First-principles data

Q: What does DFT-PBEsol give for cubic Ca₃AsN?
A: The density is 3.323 g/cm³, the mean distance to the nearest neighbour is 2.550 Å, the lattice constant a is 4.710 Å and the mean distance from the As site to its 12 nearest neighbours is 3.331 Å.

Task: estimate the DFT-PBE result for Na₂O (sodium oxide) in P6₃/mmc, No. 194 (under 0.5 GPa pressure).
Answer: elastic constant C11 66.93 GPa, elastic constant C12 91.31 GPa, elastic constant C13 21.77 GPa, elastic constant C33 36.83 GPa and elastic constant C44 31.55 GPa

Task: estimate the DFT-PBEsol result for Mn₂CaSrO₅ in Pmmm, No. 47.
Answer: density of states within about 0.2 eV of the Fermi level 0.126 states/eV per atom, spin polarisation near the Fermi level 33.42 % and largest spin moment on one atom 3.170 μB

Q: What does DFT-PBE give for CuGaTe2 in C2/m (remark: doubtful: it relaxed to a cell whose proportions differ from the given one's by over 8%)?
A: The formation energy is -0.10 eV per atom.
Measurements on CuGaTe2 (I-42d) find a formation enthalpy of -168.2 kJ/mol.

Q: What does DFT-PBE give for TiMoH in Cm (-2.4% biaxial strain in the (100) plane)?
A: The calculated band gap is 0.00 eV.

Q: What does PBE+U give for SnMnTlF₇ in Cmcm, No. 63?
A: The calculated gap between filled and empty bands at the mesh's k-points, which can be wider than the band gap (0 if under 0.1 eV) is 3.25 eV.

Task: estimate the DFT-HSE06 result for BiNiSc in F4̄3m, No. 216 (keeping the ScNiSb lattice).
Answer: calculated band gap 0.30 eV

Task: estimate the GFN1-xTB (tight binding) result for willemite-II silicon nitride in I4̄3d, No. 220 (under 3 GPa pressure).
Answer: volume 10.3 Å³ per atom
In experiments on Si3N4 (P63/m) at ambient pressure, the volume is 10.39 Å³/atom (200 K, diffraction).

Task: estimate the PBE+D3(BJ) result for BiSbSe₃ in Cm, No. 8.
Answer: formation energy -0.29 eV per atom

Task: estimate the PBE+D3(BJ) result for VLiNBr in P6̄m2, No. 187 (under 6 GPa pressure).
Answer: lattice constant a 2.975 Å, lattice constant c 12.04 Å, density 5.464 g/cm³, mean distance to the nearest neighbour 2.167 Å, shortest distance from V to its first shell of neighbours 2.079 Å and longest distance from V to its first shell of neighbours 2.496 Å

Q: What does DFT-PBEsol give for Pt₆FeMn in I4/mmm, No. 139?
A: The formation energy is -0.25 eV per atom.

Task: estimate the DFT-PBEsol result for Al₂Ga₃Sb₅ in R3m, No. 160.
Answer: volume 28.8 Å³ per atom

Q: What does DFT-PBE give for KCsCl₂ in R3̄m, No. 166 ((0001) biaxial strain, ε∥ = +1%, ε⊥ = 0)?
A: The calculated band gap is 4.81 eV.

Task: estimate the DFT-PBE result for GaIn₅P₃As₃ in Cm, No. 8 (remark: doubtful: the gap is so narrow that the bands may be inverted).
Answer: mean electron effective mass 0.02 electron masses

Task: estimate the rigid-ion Morse (force field) result for MgZnO2 in Pmn21 (+1% uniaxial strain along [010]).
Answer: energy relative to the unstrained cell 0.080 meV/atom and uniaxial stress, positive in tension 0.227 GPa

Q: What does DFT-r2SCAN give for Sn₂ZnCdO₆ in R3, No. 146?
A: The calculated band gap is 1.97 eV.

Q: What does optB88-vdW give for SnGeSTe in R3m, No. 160 (+3.38% [11̄00]/[0001] shear strain)?
A: The hole mass (harmonic mean over directions) is 0.119 m_e.

Task: estimate the DFT-HSE06 result for Mg2SiGeO6 in R3.
Answer: calculated smallest direct gap 6.332 eV

Task: estimate the DFT-PBEsol result for GeTiO₃ in Pm3̄m, No. 221.
Answer: Poisson's ratio (Hill average) 0.304, longitudinal speed of sound in a polycrystal 7.984 km/s, transverse speed of sound in a polycrystal 4.236 km/s and elastic Debye temperature 627.7 K

Task: estimate the DFT-PBE result for Nb₄C₃N in Pm3̄m, No. 221 (keeping the Zr₄C₃N lattice) (remark: doubtful).
Answer: density of states within about 0.2 eV of the Fermi level 0.450 states/eV per atom

Task: estimate the PET-OMat-S (machine-learned potential) result for Fe7Co6Ni in P2/m (-1% biaxial strain in the (001) plane).
Answer: volume 11.4 Å³ per atom

Q: What does DFT-r2SCAN give for ScGe₂NbO₆ in Amm2, No. 38?
A: The hole mass (harmonic mean over directions) is 0.893 m_e.

Q: What does SevenNet-l3i5 (machine-learned potential) give for TiSnO₄ in Pmn2₁, No. 31?
A: The formation energy is -2.31 eV per atom.

Q: What does PBEsol+U give for CuSeO₄ (copper selenate) in Cmcm, No. 63 (uniaxial strain ∥ [100]: +1.5%)?
A: The net magnetic moment is 0.17 μB per atom.